DFT results

At the N12 level, MgTaCo2 in Fm-3m shows a net moment of 0.22 μB/atom.
At the HSEsol level, Gd₂Co₂B₃C in #1 (at 3 GPa) shows a calculated band gap of 0.00 eV.
According to HSE03, SrMg2Cd6 in Immm (remark: doubtful) has a density of states within about 0.2 eV of the Fermi level of 0.290 states/eV per atom.
Experimentally, MgTiO3 (R-3) has a volume of 10.26 Å³/atom (diffraction). At the r2SCAN meta-GGA level, LiNbO3-type MgTiO₃ in #161 shows a volume of 10.2 Å³/atom.